Calculated properties

Crystal, Symmetry, Method, Result, expt.
AuCuCa3, C2/m, DFT-r2SCAN, unscreened plasma energy of free electrons 3.21 eV; least unscreened plasma energy over polarisations 2.87 eV; lowest plasmon 10.06 eV; plasmonic quality −ε1/ε2 at 633 nm 1.4; sunlight absorbed by an opaque piece 30 %; daylight through a 10 nm film 52 %, -
Y4CTeSe2, P2/m, DFT-HSE06, calculated band gap with spin-orbit coupling 0.00 eV, -
Pt2Ni3Ta2, C2/m, DFT-r2SCAN, elastic constant (C46) 7.4 GPa, -
IrLi2NaCl8, P-1, r2SCAN+rVV10, nearest neighbours (Ir–Cl) 2.28 Å; nearest neighbours (Li–Cl) 2.30 Å; nearest neighbours (Na–Cl) 2.65 Å, -
SrHI2, C2/m, r2SCAN+rVV10 shifted to the HSE06 gap, refractive index at 589 nm (nearly perpendicular to the bc plane) 1.89; refractive index at 589 nm (along b) 1.92; refractive index at 589 nm (at 9° from c) 1.94, -
NpPS, Cm, DFT-r2SCAN, "electrons per atom (filled shells, Np 6d) 2.2; electrons per atom (filled shells, Np 5f) 4.2; band centre from the Fermi level (filled shells, Np 5f) -0.68 eV; electrons per atom (filled shells, P 3p) 3.3; band centre from the Fermi level (filled shells, P 3p) -3.60 eV; electrons per atom (filled shells, S 3p) 4.4", -
KCrUO6, P21/c, r2SCAN+U shifted to the HSE06 gap, onset of direct absorption at 1 per μm 3.51 eV; calculated onset above band gap 0.00 eV; onset of direct absorption at 10 per μm 4.51 eV; direct absorption at 589 nm 0.00 per μm; efficiency of an ideal solar cell 0.5 μm thick by direct absorption 1.2 %, -
hafnium diphosphate, P-1, DFT-r2SCAN, electron mass (at 17° from [01−1]) 1.7 m_e; electron mass (at 25° from b) 1.9 m_e; electron mass (at 9° from the normal to the bc plane) 2.4 m_e, -
Mn4V3Ta, Pmmm, DFT-r2SCAN, "electrons per atom (filled shells, Ta 5d) 4.1; band centre from the Fermi level (filled shells, Ta 5d) -2.75 eV; electrons per atom (filled shells, V 3d) 3.9; band centre from the Fermi level (filled shells, V 3d) -2.02 eV; electrons per atom (filled shells, Mn 3d) 5.8; band centre from the Fermi level (filled shells, Mn 3d) -2.42 eV", -
HfGaCuSe3, Cmcm, DFT-r2SCAN, quadrupole coupling size (Cu) 3.48 MHz; highest NQR line (Cu) 1.76 MHz; field gradient Vzz (Hf) 7.98 ×10²¹ V/m²; field gradient's asymmetry (Hf) 0.59; quadrupole coupling size (Hf) 650 MHz; highest NQR line (Hf) 134 MHz, -
CeOSe, P4/nmm, DFT-r2SCAN, mean Bader basin volume (Ce) 16.6 Å³; mean Bader basin volume (O) 11.3 Å³; mean Bader basin volume (Se) 26.5 Å³, -
Sn4AuRh, P4/mmm, DFT-r2SCAN, wavelength (dip in reflectance) 450 nm; reflectance (dip in reflectance) 54 %, -
NiSmSi2, Cmcm, DFT-r2SCAN, states at the Fermi level 0.38 per eV per atom, -
ordered In0.5Ga0.25Al0.25Te, C2, r2SCAN+rVV10, electron density of states mass 1.6 m_e; effective density of conduction states at 300 K 5.1e+19 per cm³; distance to the next conduction band 0.66 eV; hole mass 0.76 m_e; hole density of states mass 2.1 m_e; effective density of valence states at 300 K 7.4e+19 per cm³, -
C8H7FO2, P21/c, r2SCAN+rVV10 shifted to the HSE06 gap, refractive index at long wavelengths 1.76; electronic permittivity 3.11; refractive index at 589 nm 1.82; birefringence at long wavelengths 0.326; birefringence at 589 nm 0.381; Abbe number 16, -
(NH4)2C2O4·H2O, P21212, r2SCAN+rVV10 shifted to the HSE06 gap, refractive index at long wavelengths 1.55; electronic permittivity 2.41; refractive index at 589 nm 1.57; birefringence at long wavelengths 0.180; birefringence at 589 nm 0.193; Abbe number 59, "refractive index = 1.547 (at 589 nm, middle principal value)"
VUKO6, P21/c, DFT-r2SCAN, shear modulus 19.4 GPa; Young's modulus 49.4 GPa; Poisson ratio 0.27; density 4.92 g/cm³; hydrostatic bulk modulus 25.0 GPa; universal anisotropy index 3.6, -
In4PdRhSr2, Amm2, DFT-r2SCAN, elastic constant (C11) 94.3 GPa; elastic constant (C12) 61.3 GPa; elastic constant (C13) 30.8 GPa; elastic constant (C22) 105 GPa; elastic constant (C23) 37.6 GPa; elastic constant (C33) 61.2 GPa, -
Na2TeCl5, Cmcm, r2SCAN+rVV10, calculated band gap 0.00 eV, -
LiCsO, Cmce, r2SCAN+rVV10, volume 19.3 Å³ per atom, -
IrRh5Hf6, Immm, DFT-r2SCAN, interband ε2 (0.5 eV) 95; interband ε2 (0.75 eV) 37; interband ε2 (1 eV) 19; interband ε2 (1.25 eV) 15; interband ε2 (1.5 eV) 13; interband ε2 (2 eV) 6.9, -
Sn3Mg6Sr2, P-62m, DFT-r2SCAN, field gradient Vzz (Sr) -0.95 ×10²¹ V/m²; field gradient's asymmetry (Sr) 0.00; quadrupole coupling size (Sr) 7.02 MHz; highest NQR line (Sr) 1.17 MHz; field gradient Vzz (Sn) -5.99 ×10²¹ V/m²; field gradient's asymmetry (Sn) 0.80, -
ZrHSeCl, R3m, r2SCAN+rVV10, shear modulus 26.7 GPa; Young's modulus 66.5 GPa; Poisson ratio 0.24; density 4.76 g/cm³; hydrostatic bulk modulus 31.7 GPa; universal anisotropy index 6.2, -
BaCu5As3, Cmcm, DFT-r2SCAN, calculated band gap 0.00 eV, -
AuTmGe, P63mc, DFT-r2SCAN, states at the Fermi level 0.099 per eV per atom, -
ordered Cs1.5Rb0.5NpTe3, C2/m, r2SCAN+rVV10 shifted to the HSE06 gap, refractive index at 589 nm (nearly perpendicular to the ab plane) 2.42; refractive index at 589 nm (at 10° from a) 2.63; refractive index at 589 nm (at 6° from b) 2.80, -
IrPt5Se12, C2/m, r2SCAN+rVV10, energy of formation -0.42 eV per atom, -
TaZr2Y3N6, C2/m, DFT-r2SCAN, plasma frequency 5.55 eV; rms Fermi velocity 7.43 ×10⁵ m/s; resistivity times mean free path 12.3 ×10⁻¹⁶ Ω m²; lowest plasma frequency 5.33 eV; highest plasma frequency 5.73 eV; resistivity times mean free path along best axis 11.7 ×10⁻¹⁶ Ω m², -
spinel Rh2MnO4, -, r2SCAN+U, distance to the next valence band of its spin 0.00 eV, -
K8At3Br4, C2/m, r2SCAN+rVV10, mean Bader basin volume (K) 24.8 Å³; mean Bader basin volume (At) 66.8 Å³; mean Bader basin volume (Br) 53.0 Å³, -
IrMgPr2O6, P21/c, DFT-r2SCAN, hole mass (along b) 2.2 m_e; hole mass (along a) 3.5 m_e; hole mass (normal to the ab plane) 21 m_e, -
CuSbS2, P-1, r2SCAN+rVV10, "electrons per atom (filled shells, Cu 3d) 9.7; band centre from the valence band top (filled shells, Cu 3d) -1.99 eV; electrons per atom (filled shells, Sb 5s) 1.8; band centre from the valence band top (filled shells, Sb 5s) -8.80 eV; electrons per atom (filled shells, Sb 5p) 2.4; electrons per atom (filled shells, S 3p) 4.7", -